Calculated properties

We ran GGA-PBEsol on Ga2Sc3N5 [C2/m, monoclinic] (-2.25% biaxial strain in (100), no Poisson relaxation) and found that its electron effective mass is 0.35 m_e.
When Cd2RbCsF6 [Fm-3m, cubic] (uniaxially strained by -2% along [111]) is calculated with RPBE, the electron effective mass is 0.43 m_e.
When MgAl2SnO6 [R32] is calculated with SCAN, the electron effective mass is 0.36 m_e.
We ran TPSS on wurtzite CdS [P6_3mc, hexagonal] and found that its electron effective mass is 0.14 m_e. Experiment gives CdS (P63mc) an electron mass of 0.21 m_e (average weighted mass).
We ran GGA-PBEsol on GaInP2 [Cm, monoclinic] (uniaxially strained by -0.75% along [100]) and found that its electron effective mass is 0.08 m_e. Experiment gives GaInP2 (alloy, F-43m) an electron mass of 0.092 m_e (film, optically detected cyclotron resonance).
When BiAgCd2O4 [Pmc2_1, orthorhombic] is calculated with GGA-PBEsol, the electron effective mass is 0.69 m_e.
We ran rSCAN on MgGe2Br6 [P-3m1, trigonal] and found that its electron effective mass is 0.40 m_e.
When ZrHfSrBaO6 [P2/m, monoclinic] is calculated with r²SCAN, the electron effective mass is 0.54 m_e.
We ran r2SCAN+rVV10 on ZnMgO2 [Cm, monoclinic] ([010] axis strained by +4.5%, remaining dimensions unchanged) and found that its electron effective mass is 0.28 m_e.
When buetschliite (CaK2C2O6) ((0001) plane strained biaxially by -1.5%) is calculated with PBE+D4, the electron effective mass is 0.88 m_e.
We ran RPBE on InAl5P6 [P31m, trigonal] (remark: doubtful) and found that its electron effective mass is 0.35 m_e.
When ZnMgF4 [Cmmm, orthorhombic] is calculated with DFT-LDA, the electron effective mass is 0.49 m_e.